First-principles data

orthorhombic Sb2Se3 [Pnma] by rVV10 → cell length a 12.128 Å, unit-cell edge length b 4.090 Å, lattice parameter c 11.698 Å; vs experimental value: a = 11.788, b = 3.979, c = 11.635 Å (300 K, powder XRD, on the paper's own axes)
TiOCl [Pmmn] by revTPSS (remark: it relaxed far from the starting structure) → cell length a 3.243 Å, unit-cell edge length b 4.003 Å, lattice parameter c 9.347 Å; vs experimental value: a = 3.38, b = 3.79, c = 8.03 Å (diffraction, on the paper's own axes)